According to LAK, a 2D sheet of SeTeW (remark: doubtful) has a conduction band minimum below the vacuum level of 4.06 eV.
According to DFT-r2SCAN, cubic C4HfZr3 [Pm-3m, #221] (+1% strain applied along the [111] axis) has an a of 4.702 angstrom, a theoretical density of 7.988 g/cm³, a ⟨dNN⟩ of 2.351 angstrom, a shortest Hf nearest-neighbour distance of 2.351 angstrom, a maximum first-shell Hf–neighbour separation r_max of 2.351 angstrom and an average strain perpendicular to the loading direction of -0.200 %.
According to DFT-PBEsol, tetragonal Ga2GeSe2Te2 [I-4m2, #119] has a D(E) averaged from about 0.2 eV below to about 0.2 eV above EF of 0.451 states/eV per atom.
According to SCAN, orthorhombic MgO4Zn3 [Amm2, #38] (biaxially strained by -2.4% in the (010) plane) has a CBM effective mass of 0.26 mₑ.
At the DFT-PBE level, trigonal Cr2PtSe2Te4 [P3m1, #156] (remark: doubtful: it includes the strain energy of another functional's geometry) shows an E_f of -0.33 eV per atom.
According to DFT-PBE, tetragonal Cd2Cu2N [P4/mmm, #123] (pressurized to 6 GPa) has a D(E) averaged from about 0.2 eV below to about 0.2 eV above EF of 0.351 states/eV per atom.
At the SevenNet-l3i5 (machine-learned potential) level, LaLuO2S [P3m1] shows an E_f of -2.79 eV per atom.
At the DFT (LDA) level, cubic Br3La3Mn [Pm-3m, #221] (in the ferromagnetic phase) (remark: doubtful) shows a net magnetization of 0.18 μB/atom.
At the DFT-PBE level, orthorhombic NbO4W [Cmmm, #65] shows an a of 7.037 angstrom, a length of lattice vector b of 7.101 angstrom, a unit-cell parameter c of 2.798 angstrom, a theoretical density of 8.094 g/cm³, a ⟨dNN⟩ of 2.009 angstrom and a shortest Nb nearest-neighbour distance of 2.046 angstrom.
In experiments on Mg0.5Zn0.5O (alloy), the band gap is 4.5 eV (film). At the DFT-PBE level, orthorhombic MgO2Zn [Pmn2_1, #31] (-2.4% [001] uniaxial strain, lateral dimensions fixed) shows a theoretical band gap Eg of 1.74 eV.
At the DFT-PBEsol level, hexagonal CuLaNi4 [P-6m2, #187] shows a volume of 14.0 Å³ per atom.
According to DFT-r2SCAN, cubic BiKNb2O6 [Fm-3m, #225] has a volume of 13.1 Å³ per atom.
At the SevenNet-0 (machine-learned potential) level, tetragonal AuLaSi [I4_1md, #109] shows an isotropic shear modulus μ (Hill approximation) of 20.75 GPa, a VRH Young's modulus of 57.77 GPa, a C11 of 113.2 GPa, a C12 of 69.54 GPa, a C13 of 79.15 GPa and a C33 of 124.0 GPa.
At the DFT (LDA) level, hexagonal I7SeTa3 [P6_3mc, #186] shows a theoretical minimum direct energy gap of 0.576 eV.
According to LAK, tetragonal Br6K2Sn [P4/mnc, #128] has a theoretical band gap Eg of 2.17 eV.
According to DFT-PBE, orthorhombic HfO6Sr2Ti [Amm2, #38] (under +3% shear between [001] and [100]) has an energy relative to the unstrained structure of 2.944 meV per atom and a τ of 2.349 GPa.
At the DFT-PBE level, cubic MoOS [F-43m, #216] (under +1.8% shear between [001] and [110]) shows a ⟨dNN⟩ of 2.374 angstrom, a shortest Mo nearest-neighbour distance of 2.364 angstrom and a maximum first-shell Mo–neighbour separation r_max of 2.425 angstrom.
At the DFT (LDA) level, rhombohedral AlGaO3 [R3c, #161] (biaxially strained by +1% in the (0001) plane) shows an ε⊥ (normal to the (0001) plane) of -0.646 %.
At the DFT-PBEsol level, cubic CaFeH6Mg [F-43m, #216] (remark: doubtful) shows a harmonic mean of the directional hole effective masses of 7.905 mₑ.
When unstrained Cu2ZnGeSe4 (phase not stated) is measured, the band gap is 1.63 eV (direct). According to LAK, stannite Cu2ZnGeSe4 [I-42m] (+3% biaxial strain in the (001) plane, other dimensions held) (remark: doubtful: the gap is so narrow that the bands may be crossed or inverted) has a theoretical band gap Eg of 0.14 eV.
At the DFT-r2SCAN level, trigonal AsCdClSi [P3m1, #156] (remark: doubtful) shows a D(E) averaged from about 0.2 eV below to about 0.2 eV above EF of 0.158 states/eV per atom.
Measurements on MnSb2Se4 (C2/m) find a band gap of 0.31 eV (powder, infrared diffuse reflectance). According to DFT-r2SCAN, monoclinic MnSb2Se4 [C2/m, #12] (spin-paired calculation) has a theoretical band gap Eg of 0.00 eV.
According to DFT (LDA), orthorhombic CdO2Sn [Aem2, #39] (lattice parameters set to SnGeO2 values) has a harmonic mean of the directional hole effective masses of 0.873 mₑ.
At the DFT-PBE level, a 2D sheet of PbSe shows an a of 4.403 angstrom, a ⟨dNN⟩ of 2.820 angstrom, a thickness between the outermost atoms of 2.875 angstrom, a shortest Se nearest-neighbour distance of 2.820 angstrom and a maximum first-shell Se–neighbour separation r_max of 3.114 angstrom.
According to WC, trigonal Co7GeSi [P3m1, #156] has a D(E) averaged from about 0.2 eV below to about 0.2 eV above EF of 1.172 states/eV per atom, a degree of spin polarisation around EF of -60.14 % and a maximum site-projected spin moment of 1.557 μB.
At the DFT-PBE level, tetragonal Li2OSeZn [P4/mmm, #123] (+2.4% [100] uniaxial strain, lateral dimensions fixed) (remark: without LO-TO splitting) shows a highest-frequency Γ mode without LO–TO splitting of 489 cm^-1.
According to DFT-PBEsol, trigonal NbSnTe4 [P-3m1, #164] (lattice parameters set to VSnTe4 values) has a theoretical band gap Eg of 0.00 eV.
According to PBE+D3(BJ), CuPbAlAs2 [Pmmm] has a D(E) averaged from about 0.2 eV below to about 0.2 eV above EF of 0.372 states/eV per atom.
At the PBE+D3(BJ) level, trigonal HfS3SeSn [P3m1, #156] shows a theoretical density of 5.705 g/cm³, a ⟨dNN⟩ of 2.582 angstrom, an a of 3.665 angstrom, a unit-cell parameter c of 11.82 angstrom and a mean distance d_avg of the 6 nearest atoms from the Hf site of 2.606 angstrom.
As measured, Pd3Fe (Pm-3m) has a C11 of 206 GPa (L12 ordered (Cu3Au type), 80 K). At the DFT-PBE level, L12 Pd3Fe [Pm-3m] shows a D(E) averaged from about 0.2 eV below to about 0.2 eV above EF of 0.872 states/eV per atom, an avg. Fermi velocity vF of 3.016 10⁵ m/s, a degree of spin polarisation around EF of -48.23 %, an isotropic shear modulus μ (Hill approximation) of 67.20 GPa, a VRH Young's modulus of 178.1 GPa and a C11 of 225.9 GPa.
According to PBE+U, monoclinic Fe5O8Tl [C2/m, #12] has a volume of 12.1 Å³ per atom.
In experiments on BiIO (P4/nmm), the band gap is 1.8 eV. According to GW (G₀W₀@PBE), tetragonal BiIO [P4/nmm, #129] has a theoretical band gap Eg of 2.46 eV.